First-principles data

Task: estimate the PBE+SOC result for a free-standing 2D crystal of NaTa2S4.
Answer: DOS near E_F (about ±0.2 eV) 0.357 states/eV per atom

Q: What does DFT-PBEsol give for TiN (titanium nitride) (biaxially strained by +1.5% in the (001) plane)?
A: The volume per atom is 9.5 A^3/atom.
Measurements on unstrained TiN (Fm-3m) find a volume of 9.51 Å³/atom (diffraction).

Task: estimate the DFT-PBEsol result for Al2PAs [F-43m].
Answer: E_form -0.50 eV per atom

Task: estimate the DFT-PBEsol result for zinc blende boron phosphide [F-43m].
Answer: harmonic mean of the directional hole effective masses 0.276 m₀

Task: estimate the PET-OMat-S (machine-learned potential) result for CoPt2Cu2 [R3m] (uniaxial strain ∥ [11-20]: -3%).
Answer: strain energy 10.67 meV/atom and applied uniaxial stress (σ > 0 for tension) -9.024 GPa

Q: What does DFT-PBEsol give for CuPt-ordered InGaSb2 ((0001) plane strained biaxially by +2%, remaining dimensions unchanged)?
A: The strain energy is 7.965 meV/atom and the mean in-plane stress σ_∥ (positive = tensile) is 1.985 GPa.

Q: What does DFT-PBE give for WMoN2 [P-3m1] (biaxially strained by -2% in the (0001) plane)?
A: The a is 2.800 angstrom, the c-axis length is 5.820 angstrom, the theoretical density is 12.93 g/cm3, the average nearest-neighbor distance is 2.174 angstrom, the smallest first-neighbour distance of molybdenum is 2.178 angstrom and the distance from Mo to its farthest first-shell neighbor is 2.178 angstrom.

Q: What does DFT-PBE give for CaTi2O4 [Cmcm] (+1.6% uniaxial strain along [010], other dimensions held)?
A: The average nearest-neighbor distance is 2.068 angstrom, the smallest first-neighbour distance of titanium is 1.979 angstrom and the distance from Ti to its farthest first-shell neighbor is 2.136 angstrom.

Task: estimate the DFT-PBEsol result for CsMgCl3 (cesium magnesium chloride) [R-3m].
Answer: average electron effective mass 0.40 m₀

Task: estimate the PET-OMat-S (machine-learned potential) result for HfTi7Si8 [Cm] (uniaxial strain ∥ [010]: -0.8%).
Answer: strain energy 0.563 meV/atom and applied uniaxial stress (σ > 0 for tension) -1.461 GPa

Q: What does DFT-PBEsol give for DyCeFe2Si2 [P4mm] (+0.5% biaxial strain in the (001) plane)?
A: The volume per atom is 17.3 A^3/atom.

Task: estimate the PBE+D3(BJ) result for NbPBr [P-6m2].
Answer: E_form -0.41 eV per atom

Task: estimate the HSE06@PBE result for matlockite-type BaFCl [P4/nmm] (pressure: 4.5 GPa).
Answer: computed E_g 6.73 eV

Task: estimate the DFT-PBE result for Sn2SiGeO8 [Immm] (+2% biaxial strain in the (001) plane).
Answer: volume per atom 11.1 A^3/atom

Task: estimate the PW91 result for Fe4Co3Pt [Cmmm].
Answer: net magnetic moment μ 2.13 μB per atom

Task: estimate the PBE+U result for Tl5CrF9 [Pmc2_1].
Answer: a 7.873 angstrom, b lattice parameter 11.37 angstrom and c-axis length 6.782 angstrom

Task: estimate the HSE06@PBE result for BaHgTe2 [R-3m].
Answer: computed E_g 0.89 eV

Task: estimate the DFT-PBEsol result for In2SbAs [P-4m2] (+2% biaxial strain in the (001) plane).
Answer: strain energy 3.975 meV/atom and mean in-plane stress σ_∥ (positive = tensile) 1.166 GPa

Task: estimate the DFT (LDA) result for TaNbN [Cm] ((001) plane strained biaxially by +1.6%, remaining dimensions unchanged).
Answer: computed E_g 0.00 eV

Q: What does DFT-PBEsol give for WMo [P2/m] (+1% biaxial strain in the (001) plane)?
A: The a is 2.751 angstrom, the b lattice parameter is 4.489 angstrom, the c-axis length is 7.638 angstrom, the theoretical density is 14.78 g/cm3, the average nearest-neighbor distance is 2.700 angstrom and the smallest first-neighbour distance of molybdenum is 2.697 angstrom.

Q: What does PET-OMat-S (machine-learned potential) give for Y3Sc4AlN8 [Pmmm]?
A: The compression modulus is 175 GPa.

Q: What does rSCAN give for WN (tungsten mononitride) [P6_3mc] (remark: doubtful: it includes the strain energy of another functional's geometry)?
A: The E_form is -0.16 eV per atom.
Experimentally, WN (δ, WC-type, P-6m2) has a formation enthalpy of -24.5 kJ/mol (298 K).

Q: What does DFT-PBEsol give for YScN2 [Fd-3m]?
A: The E_form is -1.94 eV per atom.

Q: What does DFT (LDA) give for CaOsO2Se [P4/mmm]?
A: The DOS near E_F (about ±0.2 eV) is 0.397 states/eV per atom.

Q: What does optB88-vdW give for WTeMo2O12 [Cm] (biaxially strained by -1.5% in the (001) plane) (remark: doubtful)?
A: The harmonic mean of the directional hole effective masses is 1.549 m₀.

Q: What does Stillinger-Weber (force field) give for Cd2ZnTe3 [P3m1]?
A: The C44 is 16.84 GPa, the polycrystalline Poisson's ratio ν (Hill average) is 0.312, the longitudinal sound velocity v_l (polycrystalline) is 3.551 km/s, the aggregate shear-wave velocity V_S is 1.857 km/s and the Debye temperature from elastic constants is 195.0 K.

Task: estimate the DFT-PBEsol result for HfZrSiGeO8 [I-4m2].
Answer: computed min. direct gap 4.884 eV

Q: What does BLYP give for cubic perovskite CsCdBr3 [Pm-3m]?
A: The computed E_g is 0.42 eV.
In experiments on CsCdBr3 (P63/mmc), the optical gap is 4.1 eV (experimental value quoted from earlier work).

Task: estimate the PET-OMat-S (machine-learned potential) result for TaW3N4 [P-3m1].
Answer: C44 208.2 GPa, polycrystalline Poisson's ratio ν (Hill average) 0.256, longitudinal sound velocity v_l (polycrystalline) 6.339 km/s, aggregate shear-wave velocity V_S 3.629 km/s and Debye temperature from elastic constants 548.6 K

Q: What does DFT-PBE give for Ga3AlAs4 [P3m1] (at 4 GPa)?
A: The volume per atom is 22.6 A^3/atom.

Q: What does DFT-r2SCAN give for Ga3Al2N2As3 [R3m]?
A: The DOS near E_F (about ±0.2 eV) is 0.055 states/eV per atom.

Q: What does rev-vdW-DF2 give for CaSe (calcium selenide) [Fm-3m] (cell parameters taken from PbSe)?
A: The average electron effective mass is 0.44 m₀.